DFT results

Within hybrid DFT (HSE06), the (110) surface of WCr4 (I4/m) (13.7 Å film) is found to have a density of states within about 0.2 eV of the Fermi level of 0.442 states/eV per atom.

Within HISS, a neutral Ni-on-Si antisite (site 2 of 2) in RuCoNi2Si8 (I4/mmm) (24-atom cell) is found to have a density of states within about 0.4 eV of the Fermi level of 0.260 states/eV per atom.

Within hybrid DFT (HSE06), alpha-sodium vanadium trioxide is found to have a theoretical widest gap near the Fermi level of 4.870 eV and a theoretical gap between filled and empty levels of 4.870 eV. When it is measured, the band gap is 3.1 eV (powder, 295 K, diffuse reflectance).

A (001) slab of vanadium tetraphosphide (C2/m, monoclinic) (19.5 Å thick layer) was studied in r²SCAN-L (remark: doubtful: it includes the strain energy of another functional's geometry), where its surface energy equals 1.30 J/m².

Y incorporated on the Sr sublattice (Y_Sr) in SrAuP (P213, cubic) (1/8 substitution) was studied in DFT (r2SCAN), where its lattice constant a equals 6.595 Å, its mean distance from the doped site to its 11 nearest neighbours equals 3.270 Å and its change in volume per atom equals -1.103 %.

Within DFT-PBEsol, a (100) slab of VW2GeSi5 (Fmm2, orthorhombic) (4.5 Å thick layer) is found to have a surface energy of 2.26 J/m².

Within DFT (LDA), the (311) surface of γ′-Ni3Al (Pm-3m) (6.4 Å film) (remark: doubtful: it includes the strain energy of another functional's geometry) is found to have a surface energy of 2.76 J/m².

Within PET-OMat-S+D3(BJ) (machine-learned potential), Ga4Al4Te3SeS4 (P3m1, trigonal) is found to have a shear modulus (Hill average) of 16.55 GPa, a Young's modulus (Hill average) of 41.54 GPa, an elastic constant C11 of 87.71 GPa, an elastic constant C12 of 21.72 GPa, an elastic constant C13 of 10.05 GPa and an elastic constant C33 of 31.08 GPa.

Within DFT-PBEsol, N incorporated on the S sublattice (N_S) (site 1 of 3) in Pb5SnS3Se3 (Pmm2, orthorhombic) (1/12 substitution) (remark: doubtful) is found to have a substitution energy of 3.06 eV.

Within PET-MAD-S 1.6 (machine-learned potential), TiNb2Ge2 (P4/mbm, tetragonal) is found to have a shear modulus (Hill average) of 90.36 GPa, a Young's modulus (Hill average) of 224.7 GPa, an elastic constant C11 of 257.2 GPa, an elastic constant C12 of 88.09 GPa, an elastic constant C13 of 96.74 GPa and an elastic constant C33 of 234.8 GPa.

SnPb20S15Se6 (Cm, monoclinic) was studied in DFT-PBEsol, where its lattice constant a equals 7.283 Å, its lattice constant b equals 12.63 Å and its lattice constant c equals 24.18 Å.

Within r²SCAN+rVV10, a neutral Mo vacancy defect (v_Mo) (site 3 of 3) in Nb6Mo5Mn (Immm, orthorhombic) (periodic cell with 24 atoms) is found to have a density of states within about 0.4 eV of the Fermi level of 0.749 states/eV per atom.

Fe2Pd8Ag (C2/m) was studied in DFT (r2SCAN), where its bulk modulus equals 168 GPa.

Within PET-MAD-S 1.6 (machine-learned potential), TaZn3 (P63/mmc, hexagonal) is found to have a bulk modulus of 133 GPa.

Within hybrid DFT (HSE06), a (001) slab of silver(I) sulfide (P212121, orthorhombic) (7.1 Å thick layer) (remark: doubtful: it includes the strain energy of another functional's geometry) is found to have a surface energy of 0.24 J/m².

Within hybrid DFT (HSE06), LaTiAlGe2 (I-4m2) is found to have a density of states within about 0.4 eV of the Fermi level of 0.490 states/eV per atom.

Within mBEEF, SrLa3LiMg (I4/mmm, tetragonal) (remark: doubtful: it includes the strain energy of another functional's geometry) is found to have an energy of mixing from SrLa3Mg2 and SrLa3Li2 in the P4/mmm structure of 4.708 meV/atom.

Within hybrid DFT (HSE06), Cd2Zn3SSe4 (C2, monoclinic) is found to have a theoretical widest gap near the Fermi level of 2.042 eV and a theoretical gap between filled and empty levels of 2.042 eV.

Within DFT (r2SCAN), I incorporated on the Se sublattice (I_Se) in germanium(IV) selenide (I-42d, tetragonal) (1/32 substitution) is found to have a theoretical widest gap near the Fermi level of 1.193 eV and a theoretical gap between filled and empty levels of 0.368 eV. As measured, undoped GeSe2 (P21/c) has a band gap of 2.74 eV (at an unstated temperature).

Within DFT-PBEsol, the (110) surface of CdSiN2 (I-42d) (10.1 Å film) is found to have a theoretical band gap of 1.48 eV.

Within vdW-DF-C09, a neutral Ga vacancy defect (v_Ga) (site 4 of 4) in InGaPAs (R3m, rhombohedral) (periodic cell with 48 atoms) (remark: doubtful: the moment doesn't fit the electron count, so bands are partly filled on this k-mesh) is found to have a theoretical gap between filled and empty levels of 0.000 eV.

Na2LaRuO6 (I4/mmm, tetragonal) was studied in SevenNet-l3i5 (machine-learned potential), where its volume equals 15.4 Å³ per atom.

Ni substituting for Co in Zr2Co6B (Fm-3m) (1 in 24) was studied in r²SCAN+rVV10, where its density of states within about 0.4 eV of the Fermi level equals 0.399 states/eV per atom, its spin polarisation near the Fermi level equals -54.51 %, its net spin moment of the cell equals 10.44 μB and its largest spin moment on one atom equals 0.786 μB.

Ba3CaTeSe3 (Amm2, orthorhombic) was studied in DFT-PBEsol, where its hole mass (harmonic mean over directions) equals 0.432 m_e and its energy of mixing from Ba3CaSe4 and Ba3CaTe4 in the Cmmm structure equals 7.231 meV/atom.